Calculated properties

rhombohedral Sb (No. 166) ((0001)-plane biaxial strain: +2%) was studied in LDA, where its softest optical mode frequency at q = 0 (negative if unstable) equals 83.23 cm^-1.
Within PBEsol, ScTaFe₄ (No. 187) (ferromagnetic order) is found to have a DOS near E_F (about ±0.4 eV) of 1.064 states/eV per atom, a spin polarisation of the electronic states near the Fermi level of -8.47 % and a maximum site-projected spin moment of 1.511 μ_B. Experiment gives ScTaFe4 (alloy, P63/mmc) an ordered moment of 0.32 μB (for Fe, 1.5 K, neutron powder diffraction).